Computed values

B1 C2 N1 in No. 25, (100) biaxial strain, ε = -1.5% by PBE -> lowest zone-center optical phonon frequency (negative if imaginary) 704.9 cm-1, mean clamped-ion dielectric constant 5.678
ordered Ga0.5Al0.5Bi in No. 156 by MACE-MPA-0 (machine-learned potential) -> bulk modulus 45 GPa
Ru1 S4 Si1 in No. 65 by PET-OMat-S (machine-learned potential) -> lowest zone-center optical phonon frequency (negative if imaginary) 111.4 cm-1
Co3 La1 Mn2 in No. 191 by PBEsol -> ρ 8.346 g/cm^3, ⟨dNN⟩ 2.485 angstrom, lattice parameter a 5.081 angstrom, unit cell dimension c 3.787 angstrom, Co-site bond length averaged over the 8 nearest neighbours 2.468 angstrom
WMoN2 in Pmm2, -3.6% uniaxial strain along [001] by PBEsol -> lattice parameter a 2.867 angstrom, b lattice parameter 2.882 angstrom, unit cell dimension c 4.761 angstrom, ρ 12.99 g/cm^3, ⟨dNN⟩ 2.153 angstrom, shortest W–X distance (X in the first shell) 2.130 angstrom
Ge2As2Te5 in P-3m1, at 1.5 GPa by TASK (remark: doubtful: the gap is so narrow that the bands may be crossed or inverted) -> calculated energy gap 0.0 eV
A15 V3Sn in Pm-3n by PBE -> near-Fermi-level density of states (DOS, window half-width ≈ 0.2 eV) 1.477 states/eV per atom
Ge3 N8 Si2 Sn1 in No. 6, applied [001]–[010] shear of +4.5% by PBEsol -> ⟨dNN⟩ 1.801 angstrom, shortest Sn–X distance (X in the first shell) 1.952 angstrom, longest Sn–neighbour distance in the first coordination sphere 2.036 angstrom
Ti2N2FBr in Pmm2 by PBE+D3(BJ) (remark: without LO-TO splitting) -> highest optical phonon frequency at Γ 639 cm-1
CsI in Fm-3m, +3% biaxial strain in the (001) plane by MACE-MPA-0 (machine-learned potential) -> cell volume per atom 61 Å³ per atom [experiment: unstrained CsI (Pm-3m): volume 47.62 Å³/atom (diffraction)]
S5 Se3 Sn1 Ta1 W2 in No. 156, (0001) biaxial strain, ε = +1.6% by rev-vdW-DF2 (remark: doubtful: it includes the strain energy of another functional's geometry) -> elastic strain energy 2.291 meV/atom
aurous bromide in No. 138 by r²SCAN+rVV10 (remark: doubtful) -> mh* (harmonic average over directions) 0.704 m₀
Hf3ZrN4 in C2/m by r2SCAN -> lattice parameter a 10.63 angstrom, b lattice parameter 3.201 angstrom, unit cell dimension c 5.556 angstrom, ρ 12.18 g/cm^3, ⟨dNN⟩ 2.247 angstrom, lattice parameter β (conventional cell) 100.1 degrees
wurtzite GaN in P63mc by GFN1-xTB (tight binding) -> cell volume per atom 13 Å³ per atom [experiment: volume 11.52 Å³/atom (diffraction)]
Au1 Cu1 Sn2 in No. 164 by PBE -> lowest zone-center optical phonon frequency (negative if imaginary) 77.38 cm-1
YScIn2N4 in Pmm2, +1.6% uniaxial strain along [100], other dimensions held by PBE -> ⟨dNN⟩ 2.332 angstrom, shortest Sc–X distance (X in the first shell) 2.276 angstrom, longest Sc–neighbour distance in the first coordination sphere 2.373 angstrom
C2 Hf1 Ta1 in No. 123 by PBEsol -> lattice parameter a 3.196 angstrom, unit cell dimension c 4.509 angstrom, ρ 13.83 g/cm^3, ⟨dNN⟩ 2.255 angstrom [experiment: Ta0.5Hf0.5C (alloy, rock salt, Fm-3m): density 13.6 g/cm³ (X-ray diffraction)]
MoReTe4 in P-6m2 by MACE-MPA-0 (machine-learned potential) (remark: doubtful: it includes the strain energy of another functional's geometry) -> enthalpy of formation 0.0 eV per atom
hexagonal cadmium(II) telluride, applied [0001]–[1-100] shear of +0.75% by PET-OMat-S (machine-learned potential) -> elastic strain energy 0.051 meV/atom, τ 0.071 GPa
titanium in No. 229 by LDA (remark: doubtful: it includes the strain energy of another functional's geometry) -> energy relative to hcp 88.98 meV/atom
Cu2 Ni1 Pt1 in No. 8 by PBEsol -> cell volume per atom 12 Å³ per atom
Al4 N3 P1 in No. 8 by PBEsol -> modulus of rigidity (Hill average) 77.05 GPa, isotropic Young's modulus in the Voigt–Reuss–Hill (VRH) scheme 197.6 GPa, Poisson's ratio (Voigt–Reuss–Hill average) 0.282, Vickers hardness (empirical model) 11.63 GPa, longitudinal sound velocity vl (polycrystalline) 9.229 km/s
W2TiMoSe8 in Pmm2 by PBE+D3(BJ) -> near-Fermi-level density of states (DOS, window half-width ≈ 0.4 eV) 0.319 states/eV per atom
B1 In1 Sb2 in No. 160, at p = 2 GPa by r2SCAN -> ρ 6.439 g/cm^3, ⟨dNN⟩ 2.413 angstrom, shortest In–X distance (X in the first shell) 3.007 angstrom, longest In–neighbour distance in the first coordination sphere 3.442 angstrom, change in cell volume -9.434 %
rock salt burnt lime in No. 225 by HSE06@PBE -> calculated energy gap 5.6 eV [experiment: band gap 7.0 eV (NaCl type, approximate value)]
germanium(II) sulfide, nanosheet by r2SCAN -> E_vac − E_VBM 4.7 eV
Nb1 Si2 Ti1 in No. 47, uniaxial strain ∥ [010]: +3% by PBEsol -> near-Fermi-level density of states (DOS, window half-width ≈ 0.2 eV) 0.603 states/eV per atom, average electron speed at the Fermi level 4.440 10⁵ m/s
C3 Eu3 Fe1 in No. 176 by PBE+U -> largest atomic spin magnetic moment 6.680 Bohr magnetons
beta-LiAg in No. 221, uniaxial strain ∥ [110]: +1% by vdW-DF-C09 -> near-Fermi-level density of states (DOS, window half-width ≈ 0.2 eV) 0.288 states/eV per atom, elastic strain energy 0.424 meV/atom, axial stress under uniaxial loading (tensile positive) 0.756 GPa
manganous iodide in No. 12, uniaxial strain ∥ [010]: +3.6% by LDA -> net magnetic moment μ 0.0 μB per atom
ordered Zr0.5Ti0.5C in No. 12 by LDA -> near-Fermi-level density of states (DOS, window half-width ≈ 0.2 eV) 0.150 states/eV per atom
Hf1 Nb1 O8 Ti2 in No. 47, at p = 16 GPa by TPSS -> calculated energy gap 0.0 eV